Calculated properties

CdI2-type HfTe₂ was studied in HSE06+D3, where its formation energy equals -0.99 eV atom⁻¹.
Within revTPSS, hexagonal ReB₂ (P6₃/mmc) is found to have a formation energy of -0.45 eV atom⁻¹.
Measurements on AlH3 (Pnnm) find a volume of 9.52 Å³/atom (293 K, diffraction). Within HSEsol, alpha-AlH₃ is found to have a volume per atom of 8.0 Å3/atom.
Within HSE06, corrected for spin-orbit coupling, 1:2 ordered perovskite Ba₃MgTa₂O₉ is found to have a formation energy of -3.12 eV atom⁻¹.
Within HSEsol, DyNiSb (F4̄3m) is found to have a formation energy of -1.14 eV atom⁻¹.
Within LAK, ZnS₂ (Pa3̄) is found to have a volume per atom of 18.3 Å3/atom.
Within r2SCANh, rock-salt LaS (Fm-3m) (remark: without LO-TO splitting) is found to have a highest optical phonon frequency at Γ of 262 cm^-1.
Pt₂B (P6₃/mmc) was studied in DFT (PBEsol), where its lattice parameter along the a axis equals 2.899 angstrom and its c lattice constant equals 10.342 angstrom.
Within r2SCAN0, CsPbI₂Br (Pnma) is found to have a computed band gap of 3.25 eV.
In experiments on Cu2SnS3 (Cc), a = 6.65, b = 11.53, c = 6.66 Å (powder, on the paper's own axes). Cu₂SnS₃ (Cc) was studied in BLYP, where its lattice parameter along the a axis equals 6.865 angstrom, its unit-cell parameter b equals 11.895 angstrom, its c lattice constant equals 6.898 angstrom and its crystallographic angle β equals 109.71 deg.
Li₃NiCoMnO₆ (C2) was studied in revPBE+D3, where its volume per atom equals 8.2 Å3/atom.
Experiment gives Na2O2 (P-62m) a volume of 12.48 Å³/atom (diffraction). Na₂O₂ (P6̄2m) was studied in LAK, where its volume per atom equals 11.9 Å3/atom.
In experiments on Nd2Zr2O7 (Fd-3m), a = 10.683 Å (cubic pyrochlore, 300 K, powder x-ray diffraction). Within optB86b-vdW, pyrochlore Nd₂Zr₂O₇ is found to have a lattice parameter along the a axis of 10.700 angstrom.
tetragonal BiOBr (P4/nmm) was studied in PBE+D3 (remark: without LO-TO splitting), where its highest optical phonon frequency at Γ equals 451 cm^-1.
In experiments on CdCr2O4 (Fd-3m), the volume is 11.34 Å³/atom (diffraction). spinel CdCr2O4 (Fd-3m) was studied in revPBE, where its volume per atom equals 11.9 Å3/atom.
MnGa₄ (Im3̄m) was studied in BEEF-vdW, where its volume per atom equals 18.1 Å3/atom.